In4N2PAs (#160); r²SCAN+SOC; formation energy: -0.01 eV/atom
scandium sesquiselenide (#62), (001) in-plane biaxial strain of +3%; SevenNet-0 (machine-learned potential); lowest optical phonon at the zone centre (negative if imaginary): 14.62 cm⁻¹
BeOsGe (I4mm); LDA; calculated smallest direct gap: 1.324 eV
Ag4IClBr2 (I-4); HLE16; mean electronic relative permittivity: 2.999; long-wavelength refractive index (mean over directions): 1.732
Cs2KRbAu2P2 (#6); SevenNet-l3i5 (machine-learned potential); shear modulus (Hill average): 4.31 GPa; Young's modulus (Hill average): 11.76 GPa; highest zone-centre vibration of the computed cell: 291.0 cm⁻¹; energy of mixing from Cs3RbAu2P2 and K3RbAu2P2 in the Pm structure: 12.56 meV/atom; Poisson's ratio (Hill average): 0.365; longitudinal speed of sound in a polycrystal: 1.982 km/s
Mo2MnVPt4 (Cmmm); SevenNet-l3i5 (machine-learned potential); bulk modulus: 236 GPa
Ca2PdAuP2 (P-6m2); HSE06 (remark: doubtful: it includes the strain energy of another functional's geometry); formation energy: -1.05 eV/atom
Hf6PtAl2 (P-62m), at 8 GPa; LAK; volume: 19.6 Å³/atom
SrO4Br2 (#68); BLYP+D3(BJ) (remark: without LO-TO splitting); highest zone-center phonon frequency: 693 cm-1
cadmium diphosphide (#33), +2.4% biaxial strain parallel to (001), zero out-of-plane strain; M05-2X; calculated band gap: 3.94 eV; vs experimental value: unstrained CdP2 (P43212): band gap 2.02 eV (single crystal, 293 K)
Ni4SnSiO8 (#216); r²SCAN; net magnetic moment: 0.57 μB/atom
SnGeSi2O8 (Cmm2); LDA; volume: 9.2 Å³/atom
NaTaSe2 (P-6m2); GGA-PBEsol; formation energy: -0.94 eV/atom
BSi2As (#122), (001) in-plane biaxial strain of +1.5%; evGW0@r²SCAN; calculated smallest direct gap: 0.638 eV
AlB4N5 (#160); GGA-PBEsol; lowest optical phonon at the zone centre (negative if imaginary): 173.3 cm⁻¹; mean electronic relative permittivity: 4.834; mean lattice thermal conductivity at 300 K: 204.5 W/(m K); lattice thermal conductivity across the c axis at 300 K: 268.3 W/(m K); mean lattice thermal conductivity at 300 K with a single isotope of each element: 248.1 W/(m K); long-wavelength refractive index (mean over directions): 2.199
magnesium lead tin selenide Mg2PbSnSe4 (#25); r²SCAN; mean electron effective mass: 0.21 m_e
hafnium zirconium molybdenum silicide HfZrMo2Si2 (#8), keeping the HfZrTa2Si2 lattice; r²SCAN; electron-phonon coupling constant λ: 0.264; electrons' mean free path at 300 K: 5.117 nm
InGa3Te4I4 (P1); r²SCAN+D3(BJ); volume: 36.7 Å³/atom
AlGaV2O8 (C2/m); r²SCAN+D3(BJ)-ATM; mean electronic relative permittivity: 4.015; long-wavelength refractive index (mean over directions): 2.004
TiPdPtGa intermetallic (#216); LDA; calculated band gap: 0.00 eV
VPd2Cu intermetallic (#123); vdW-DF3-opt1; calculated band gap: 0.00 eV
potassium cesium lithium sulfide KCsLi2S2 (#99); PET-MAD-S 1.6 (machine-learned potential); shear modulus (Hill average): 14.59 GPa; Young's modulus (Hill average): 36.05 GPa; elastic constant C11: 50.75 GPa; elastic constant C12: 8.50 GPa; elastic constant C13: 13.38 GPa; elastic constant C33: 34.23 GPa
strontium nitride hydride (#160); HSE06; volume: 20.0 Å³/atom
Ag2CdSiSe3Te (#8); HSE06 (remark: without LO-TO splitting); highest zone-center phonon frequency: 410 cm-1
Hf3NbPd2 intermetallic (#99); HSE06; density of states within about 0.2 eV of the Fermi level: 0.519 states/eV per atom
Sc3Co6Cd2In (C2/m); PET-OMat-S (machine-learned potential); bulk modulus: 118 GPa
HfZrSnSe5Te (#8); r²SCAN+D3(BJ); highest zone-centre vibration of the computed cell: 243.3 cm⁻¹; energy of mixing from Hf2SnSe5Te and Zr2SnSe5Te in the Cm structure: -1.043 meV/atom
copper aluminum thallium selenide Cu2AlTlSe4 (#82); PET-OMAD-S (machine-learned potential); volume: 23.1 Å³/atom
MgCd2SeSTe (Cm); RS-DDH; calculated smallest direct gap: 2.166 eV
titanium(II) fluoride (#160); r²SCAN+D3(BJ); volume: 11.4 Å³/atom; vs experimental value: TiF2 (Fm-3m): volume 11.42 Å³/atom (diffraction)
strontium copper silicide SrCuSi (#194); r²SCAN+SOC; formation energy: -0.39 eV/atom
Co2AgAl intermetallic (#156); AM05; net magnetic moment: 0.80 μB/atom